Compound; Space group; Theory; Remark; Result; measured
Cr3V; Fm-3m; LDA; -; average volume per atom 11 A^3/atom; -
AlB2-type hafnium diboride; P6/mmm; GGA-PBEsol; -; "N(E) within ~0.4 eV of EF 0.088 states/eV per atom; G_Hill 253.5 GPa; polycrystalline Young's modulus (Hill) 577.2 GPa; elastic stiffness constant C11 622.8 GPa; elastic stiffness constant C12 69.40 GPa; elastic stiffness constant C13 136.3 GPa"; shear modulus 223 GPa (ceramic), Young's modulus 581 GPa (polycrystal, 97.2% dense, micro-indentation at 3 N)
MoAs (molybdenum monoarsenide); I41md; GGA-PBEsol; without LO-TO splitting; maximum zone-center phonon frequency (no LO-TO splitting) 294 cm-1; -
wurtzite ZnSe; P63mc; LDA; -; electron effective mass m* 0.09 m0; ZnSe (zincblende, F-43m): electron mass 0.14 m_e (300 K)